Within PBEsol, beta-NiMn (sheared by +4.5% between the [001] and [110] axes) is found to have a total magnetic moment per atom of 2.2 μB per atom.
TaMoN2 (R-3m) was studied in PBE, where its volume equals 11 Å^3/atom.
Sb (Pm-3m) was studied in PBE+D3(BJ), where its volume equals 29 Å^3/atom. Measurements on Sb (Pm-3m) find a volume of 31.55 Å³/atom (diffraction).
Ge2SiC (P-4m2) (ε_biax = +2% in the (001) plane, all other strains zero) was studied in GFN1-xTB (tight binding), where its DOS within ~0.2 eV of E_F equals 0.085 states/eV per atom, its strain-induced change in total energy equals 9.414 meV per atom and its mean biaxial stress (tension positive) equals 4.074 GPa.
WMoS2Se2 (P-6m2) (under biaxial strain of -1% in the (0001) plane) was studied in GFN1-xTB (tight binding), where its strain-induced change in total energy equals 2.264 meV per atom and its mean biaxial stress (tension positive) equals -2.021 GPa.
HfSSe (P3m1) was studied in MACE-MPA-0+D3(BJ) (machine-learned potential), where its volume equals 23 Å^3/atom.
Within PET-OMat-S (machine-learned potential), CoAgCu (P3m1) is found to have a VRH shear modulus G of 44.39 GPa, a Hill-averaged Young's modulus of 119.5 GPa, a c11 of 214.3 GPa, a c12 of 107.8 GPa, a c13 of 78.05 GPa and a c33 of 209.3 GPa.
Within LDA (VWN), Ge2VSbTe5 (P3m1) is found to have a total magnetic moment per atom of 0.2 μB per atom.
Ba2CoWO6 (Fm-3m) (under biaxial strain of -0.75% in the (001) plane) was studied in PBEsol, where its total magnetic moment per atom equals 0.3 μB per atom. Experiment gives unstrained Ba2CoWO6 (Fm-3m) a saturation moment per atom of 0.21 μB (in a saturating field, 1.6 K, pulsed-field magnetization).
CdZn2Sn (F-43m) was studied in PBE, where its Fermi-surface average of v_F equals 10.72 10⁵ m/s.
elpasolite Rb2NaAlF6 was studied in SevenNet-l3i5+D3(BJ) (machine-learned potential), where its volume equals 15 Å^3/atom.
Ga3AlIn2N6 (P31m) was studied in WC, where its calculated E_gap equals 1.2 eV.
Pb4Mn2O7 (Cmce) was studied in PBE+U, where its volume equals 16 Å^3/atom.
graphite (C) (P63/mmc) was studied in MACE-MPA-0 (machine-learned potential) (remark: doubtful: it includes the strain energy of another functional's geometry), where its total energy with respect to the R-3m structure (form 1) equals 0.640 meV per atom.
RuCu2Al6 (I4/mmm) was studied in MACE-MPA-0 (machine-learned potential), where its volume equals 17 Å^3/atom.
Within optB86b-vdW, alpha-Fe is found to have a K_0 of 204 GPa. In experiments on it, the bulk modulus is 168.3 GPa (isothermal).
Within vdW-DF-cx, NaBiS2 (R-3m) is found to have a volume of 24 Å^3/atom.
cubic KMnF3 (under biaxial strain of -1% in the (001) plane) was studied in PBEsol, where its total magnetic moment per atom equals 0.0 μB per atom.
NbMo3S6Se2 (Pm) was studied in PBE+D3(BJ), where its ΔH_f equals -1.0 eV/atom.
AgInS2 (R-3m) (on the lattice of AgBiS2) was studied in MACE-MPA-0 (machine-learned potential) (remark: without LO-TO splitting), where its highest Γ-point phonon frequency equals 217 cm⁻¹.
A sheet of PtSe2 (-0.5% uniaxial strain in its plane, at right angles to a shortest lattice vector) was studied in LDA (VWN) (remark: doubtful), where its effective mass of electrons equals 0.28 m_e.
Within PBEsol, monoclinic HfO2 (P2_1/c) (remark: doubtful: it includes the strain energy of another functional's geometry) is found to have an energy difference ΔE with respect to the fluorite structure of -60.15 meV per atom.
LaB2C2 (P4/mbm) (+2% biaxial strain in the (001) plane, other dimensions held) was studied in PBEsol, where its DOS within ~0.2 eV of E_F equals 0.215 states/eV per atom.
TaVWN3 (Amm2) was studied in PBEsol, where its volume equals 10 Å^3/atom.
Ge2SbGaTe5 (P3m1) (ε_biax = +1% in the (0001) plane, all other strains zero) was studied in rev-vdW-DF2, where its average nearest-neighbour interatomic distance equals 2.943 angstrom, its distance from germanium to the closest atom in its first coordination shell equals 2.950 angstrom and its largest Ge–ligand distance in the first coordination shell equals 3.019 angstrom.
Within PBE+D3(BJ), a sheet of InSbSeTe2 (remark: doubtful: it includes the strain energy of another functional's geometry) is found to have a ΔH_f of -0.2 eV/atom.
Within LDA, TiMoSi4 (Cmme) (remark: doubtful: it includes the strain energy of another functional's geometry) is found to have a ΔH_f of -0.5 eV/atom.
NaZnP (P4/nmm) (+3% uniaxial strain along [001]) was studied in PBEsol (remark: doubtful), where its mean electronic dielectric constant ε_∞ equals 9.813.
Within PET-OMAD-S (machine-learned potential), HfWO5 (Pm) (-2% biaxial strain in the (001) plane) is found to have a volume of 13 Å^3/atom.
CsScMo2O8 (P-3m1) was studied in CHGNet 0.3.0 (machine-learned potential), where its volume equals 21 Å^3/atom.
Mn6InGaC2 (P4/mmm) was studied in SevenNet-0 (machine-learned potential), where its ΔH_f equals -0.1 eV/atom.
tetragonal Ta5Si3 (under biaxial strain of +1.6% in the (001) plane) was studied in PET-OMat-S (machine-learned potential), where its volume equals 16 Å^3/atom. Experimentally, unstrained Ta5Si3 (I4/mcm) has a volume of 15.76 Å³/atom (diffraction).